Simulation summary

DFT (PBEsol) gives Ta2Mo2C3 [C2/m] a rigidity modulus of 151 GPa and a Young modulus of 376 GPa.

r2SCAN meta-GGA predicts that Pr3MgIn2 [P-3m1] has a rigidity modulus of 24 GPa and a Young modulus of 62 GPa.

r2SCAN meta-GGA predicts that ordered GdGa0.125Al0.875O3 [P-1] has a rigidity modulus of 117 GPa and a Young modulus of 295 GPa.

r2SCAN meta-GGA predicts that SrBi3 [Pm-3m] has a rigidity modulus of 13 GPa and a Young modulus of 35 GPa.

r2SCAN+rVV10 predicts that SrY2Te4 [P2/m] has a rigidity modulus of 22 GPa and a Young modulus of 55 GPa.

r2SCAN meta-GGA predicts that TiSnS2 [R-3m] has a rigidity modulus of 26 GPa and a Young modulus of 68 GPa.

r2SCAN meta-GGA predicts that V2Ga5 [P4/mbm] has a rigidity modulus of 85 GPa and a Young modulus of 201 GPa.

DFT (PBEsol) predicts that Fe6ZnInN2 [Fm-3m] has a rigidity modulus of 90 GPa and a Young modulus of 235 GPa.

r2SCAN meta-GGA predicts that Zr3B4 [Immm] has a rigidity modulus of 170 GPa and a Young modulus of 395 GPa.

r2SCAN+rVV10 gives Sc4GeSe3 [I4/mmm] a rigidity modulus of 57 GPa and a Young modulus of 141 GPa.

r2SCAN+rVV10 predicts that ordered MgSn0.5Ge0.5N2 [Pmn21] has a rigidity modulus of 77 GPa and a Young modulus of 197 GPa.

r2SCAN meta-GGA predicts that Y3RuGe3 [C2/m] has a rigidity modulus of 61 GPa and a Young modulus of 151 GPa.

r2SCAN meta-GGA predicts that ThRh3As2 [C2/m] has a rigidity modulus of 63 GPa and a Young modulus of 169 GPa.

r2SCAN meta-GGA predicts that Ca6Pt2N [P21/c] has a rigidity modulus of 21 GPa and a Young modulus of 53 GPa.

r2SCAN meta-GGA gives Hf2C [P-3m1] a rigidity modulus of 65 GPa and a Young modulus of 171 GPa.

r2SCAN meta-GGA gives YBi3Ru4O14 [R-3m] a rigidity modulus of 90 GPa and a Young modulus of 233 GPa.

r2SCAN meta-GGA gives Zr2Ta3Si4 [P21/c] a rigidity modulus of 122 GPa and a Young modulus of 302 GPa.

r2SCAN+rVV10 predicts that Cs3HTe2 [P21/c] has a rigidity modulus of 5 GPa and a Young modulus of 12 GPa.

r2SCAN meta-GGA gives CaGdAlO4 [I4mm] a rigidity modulus of 111 GPa and a Young modulus of 276 GPa.

r2SCAN+rVV10 gives ordered Sc0.125Al0.875N [Cm] a rigidity modulus of 108 GPa and a Young modulus of 275 GPa.

r2SCAN meta-GGA gives NaInS2 [I-42d] a rigidity modulus of 10 GPa and a Young modulus of 26 GPa.

r2SCAN meta-GGA gives CaCu2O3 [Pmmn] a rigidity modulus of 31 GPa and a Young modulus of 82 GPa.

r2SCAN meta-GGA gives Li2TmPd2 [I4/mmm] a rigidity modulus of 25 GPa and a Young modulus of 65 GPa.

r2SCAN+rVV10 gives La9Sb5O5 [P4/n] a rigidity modulus of 34 GPa and a Young modulus of 89 GPa.

r2SCAN meta-GGA predicts that α′-Ag3In has a rigidity modulus of 22 GPa and a Young modulus of 60 GPa. When Ag3In (alloy, P63/mmc) is measured, the Young's modulus is 82.3 GPa (303 K, nanoindentation).

r2SCAN meta-GGA gives Hf2CAs [P63/mmc] a rigidity modulus of 120 GPa and a Young modulus of 295 GPa.

r2SCAN meta-GGA predicts that La2C2F [C2/c] has a rigidity modulus of 27 GPa and a Young modulus of 70 GPa.

r2SCAN meta-GGA predicts that PmZn2Al2 [I4/mmm] has a rigidity modulus of 57 GPa and a Young modulus of 141 GPa.

r2SCAN+rVV10 gives hexagonal Ti5Si3 a rigidity modulus of 105 GPa and a Young modulus of 255 GPa. In the lab, it shows a shear modulus of 96 GPa (single crystal, Hill average of elastic constants measured by resonance) and a Young's modulus of 234 GPa (single crystal, Hill average of elastic constants measured by resonance).

r2SCAN+rVV10 predicts that Mg3VIn8Sn4As16 [Cm] has a rigidity modulus of 23 GPa and a Young modulus of 60 GPa.

r2SCAN meta-GGA gives Ba3(BO3)As [P63/mmc] a rigidity modulus of 30 GPa and a Young modulus of 74 GPa.

r2SCAN meta-GGA predicts that γ-Bi2MoO6 has a rigidity modulus of 46 GPa and a Young modulus of 103 GPa.